| compound | symmetry | functional | atomic volume [Å3/atom] | experimental value |
|---|---|---|---|---|
| Zr$_{3}$TaO$_{3}$NS$_{4}$ | P2$_{1}$, #4 | r2SCANh | 15.2 | - |
| ZnIn2SnP4 | Pmn21 | r2SCAN+rVV10 | 23.9 | - |
| xenotime-type ScPO$_{4}$ | - | HSE06 | 10.5 | volume = 10.50 Å³/atom (diffraction) |
| V2Mo2O11 | P-1 | r2SCAN+U | 13.4 | - |
| hexagonal Bi2AlRh3 | P63/mcm | r²SCAN | 20.1 | - |
| TlI$_{3}$ | P$\bar{3}$c1, #165 | r2SCAN+rVV10 | 38.4 | - |
| CuPSe | Pnma, #62 | r²SCAN | 19.3 | - |
| ordered Mg$_{0.5}$Hg$_{0.5}$Sb$_{2}$ | F222, #22 | r2SCAN+rVV10 | 31.3 | - |
| wurtzite AlN | - | r²SCAN | 10.4 | volume = 10.43 Å³/atom (diffraction) |
| Os$_{2}$TiAl | P4/mmm, #123 | r²SCAN | 14.1 | - |
| BeF$_{2}$ | P4$_{2}$/nmc, #137 | r2SCAN+rVV10 | 9.2 | BeF2 (P6222): volume = 12.43 Å³/atom (diffraction) |
| Ni$_{3}$Sb | Pm$\bar{3}$m, #221 | r²SCAN | 12.6 | Ni3Sb (Pmmn): volume = 13.02 Å³/atom (diffraction) |
| Bi$_{2}$Ge$_{4}$Se$_{7}$ | Cm, #8 | r2SCAN+D4 | 25.4 | - |
| Ag2Mg5Cd3I18 | C2 | r2SCAN+rVV10 | 34.7 | - |
| WAs$_{2}$Te$_{2}$ | R3m, #160 | r2SCAN+rVV10 | 25.7 | - |
| Pb$_{2}$O$_{3}$ | R$\bar{3}$c, #167 | r²SCAN | 16.2 | Pb2O3 (P21/c): volume = 15.28 Å³/atom (diffraction) |
| GaAs3 | R3m | r2SCAN+rVV10 | 23.5 | - |
| Ge3AsTe3 | R3m | rev-vdW-DF2 | 26.7 | - |
| AlMoO$_{3}$ | P2$_{1}$/m, #11 | r2SCAN+U | 11.9 | - |
| AgCd$_{3}$ | P$\bar{6}$m2, #187 | r²SCAN | 20.1 | - |
| MnP-type NiSi | Pnma, #62 | r²SCAN | 11.9 | volume = 12.15 Å³/atom (diffraction) |
| LiInS$_{2}$ | R$\bar{3}$m, #166 | r²SCAN | 18.8 | LiInS2 (Pna21): volume = 22.43 Å³/atom (diffraction) |
| ScIr2Al | Fm-3m | r²SCAN | 14.9 | - |
| ScBeB2 | Cmcm | r²SCAN | 9.5 | - |